DFT results

At the PBE+D3(BJ) level, an ultrathin sheet of HfPtS4 (P2/m, monoclinic) (1L) (remark: doubtful: the cell's symmetry or starting geometry may have kept it from a lower structure) shows a cleavage energy Ecl of 0.44 J/m^2. At the PBEsol level, TiO2 (Pnma) shows a mean atomic volume of 16.5 Å3/atom. When TiO2 (P42/mnm) is measured, the volume is 10.41 Å³/atom (diffraction). According to r²SCAN, B2 AlSc has a bulk modulus of 82 GPa. At the PBEsol level, Zn_Ga in Ga2LiPt (Fm-3m, cubic) (substitution level 1/16) shows a substitution energy of 0.15 eV. At the PBEsol level, ordered Cd0.25Zn0.75S (Amm2, orthorhombic) shows a formation energy per atom of -0.72 eV per atom. At the PBEsol level, an AlIn4N2Sb3(11-20) slab (R3m, rhombohedral) (6.2 Å thin film) shows a VBM depth below vacuum of 4.57 eV. At the PBEsol level, As2Ni (C2/c, monoclinic) shows a Hill-averaged shear modulus GH of 50.51 GPa, a Hill Young's modulus EH of 127.8 GPa, a Hill-averaged Poisson ratio of 0.266, a vL (polycrystal) of 4.835 km s⁻¹ and a transverse sound velocity vt of the polycrystalline aggregate of 2.732 km s⁻¹. According to GFN1-xTB (tight binding), Al4BP5 (Cm, monoclinic) has a mean atomic volume of 19.4 Å3/atom. According to r²SCAN, a NiPt(11-20) slab (P-6m2, hexagonal) (8.0 Å thin film) (remark: doubtful: it includes the strain energy of another functional's geometry) has a specific surface energy of 1.98 J/m^2. At the PBEsol level, Ga5P3As2 (R3m) shows a mean atomic volume of 21.1 Å3/atom. At the SevenNet-0 (machine-learned potential) level, the (110) surface of YPaO4 (I41/amd) (7.5 Å film) shows a specific surface energy of 1.06 J/m^2. According to PBE, Sb substituting for Te (site 3 of 4) in Cd5SeTe4 (Cm) (1 in 12) has a substitution energy of 1.59 eV. At the PBEsol level, ordered SrZr0.5Ti0.5O3 (I4/m, tetragonal) shows a mean atomic volume of 12.7 Å3/atom. According to LDA, an ultrathin sheet of Ge2Sc2Se5 (P-3m1, trigonal) (2-layer) has an E_vac − E_CBM of 5.22 eV. At the PBEsol level, a PdPt4(100) slab (C2/m, monoclinic) (4.0 Å thin film) shows an E_vac − EF of 5.73 eV. According to vdW-DF-cx, an ultrathin sheet of AuBr (P42/ncm, tetragonal) (2-layer) has a VBM depth below vacuum of 5.38 eV. At the PBE+D3(BJ) level, neutral v_Sb (site 3 of 3) in BiSb3SeTe5 (Cm, monoclinic) (periodic cell with 30 atoms) shows an avg. 1NN radial relaxation around the defect (+ outward, − inward) of -0.094 Å and a largest host-atom relaxation distance of 0.175 Å. At the HSE06 level, an ultrathin sheet of alpha-SeSn (2-layer) (remark: doubtful) shows a calculated VBM–CBM gap of 1.31 eV. Experimentally, SeSn (alpha phase monolayer, staggered black-phosphorus type, Pnma) has a band gap of 2.12 eV (monolayer, film, 4.2 K, scanning tunneling spectroscopy). According to PBE+D3, the (100) surface of GeSiO4 (Cmmm) (12.3 Å film) has a calculated minimum direct band gap of 2.198 eV. According to PBE, the (11-20) surface of GaIn3As4 (R3m) (4.3 Å film) has a specific surface energy of 0.35 J/m^2. According to rev-vdW-DF2, MoS4Se2W2 (Cm, monoclinic) has a hole conductivity effective mass (directional harmonic mean) of 0.796 mₑ. According to PBEsol, W substituting for Mo in MoGeSi (I4mm) (1 in 9) has a D(E) averaged from about 0.4 eV below to about 0.4 eV above EF of 0.197 states/eV per atom. According to HSE06@PBE, an ultrathin sheet of HgSe2Sn (Cm, monoclinic) (3-layer) has a calculated VBM–CBM gap of 1.16 eV. At the PBE level, B2Ir2PdZn (Cc, monoclinic) shows a D(E) averaged from about 0.4 eV below to about 0.4 eV above EF of 0.284 states/eV per atom.